First-principles data

Compound	Symmetry	Case	Method	Remark	Work function [eV]	expt.
ScHfRu2 (1 1 0)	P4/mmm, No. 123	film 4.6 angstroms in thickness	PBEsol	-	4.32	-
LaMnSi2 (0 0 1)	Cmcm, No. 63	film 8.1 angstroms in thickness	PBE	-	3.59	-
C40 TaSi2	P6422	(0001) surface, 8.8 Å film	PBE	-	4.20	TaSi2 (P6222): work function = 4.71 eV (298 K)
Ta2NbGe6	C222	(001) surface, 20.2 Å film	RPBE	-	4.20	-
NiCuAl3 (11-20)	P-3m1, No. 164	film 8.1 angstroms in thickness	PBEsol	-	4.76	-
YGa2	-	(11-20) film, about 13 Å thick, with Pb for the outermost Ga	WC	-	4.02	-
TaNbC (11-20)	P3m1, No. 156	film 6.3 angstroms in thickness	PBE	-	3.49	-
graphite (carbon)	P63/mmc, No. 194	isolated sheet, 3 ML	LDA	doubtful	4.52	C (bilayer graphene on H-terminated SiC, P63/mmc): work function = 4.92 eV (few layers, 2 layers, frequency-modulated Kelvin probe force microscopy)